fluorite-type cobalt disilicide in No. 225, +1% isotropic strain within the (001) plane by PBEsol → calculated density 5.018 g/cm³, average distance from each atom to its closest neighbor 2.313 Å, shortest Co–neighbor distance in the first coordination shell 2.313 Å, longest center-to-vertex distance in the Co coordination polyhedron 2.313 Å, out-of-plane strain ε_⊥ for the (001) orientation -1.148 % [experimental value: unstrained CoSi2 (Fm-3m): density = 4.96 g/cm³ (X-ray)]
SrPbZrTiO6 in P4mm, +3% uniaxial strain along [001], other dimensions held by HSE06 → theoretical minimum direct energy gap 3.899 eV
ZrSiTe in P4/nmm, -1% uniaxial strain along [110] by PET-OMAD-S+D3(BJ) (machine-learned potential) → atomic volume 19.5 Å³ per atom [experimental value: unstrained ZrSiTe (P4/nmm): volume = 21.66 Å³/atom (295 K, diffraction)]
GaAl2Sb3 in P3m1 by GW (G0W0 from PBE) → theoretical minimum direct energy gap 1.031 eV
hafnium silicate in No. 4 by LDA → theoretical minimum direct energy gap 4.757 eV
L12 PdPt3 by PBEsol → a 3.903 Å, calculated density 19.32 g/cm³, average distance from each atom to its closest neighbor 2.760 Å
HfSn3O8 in No. 21 by r2SCAN → formation energy from the elements -2.27 eV/atom
TaNbC2 in Cm, -3% uniaxial strain along [100] by PET-MAD-S 1.6 (machine-learned potential) → strain energy 7.710 meV per atom, uniaxial tensile stress (negative in compression) -7.570 GPa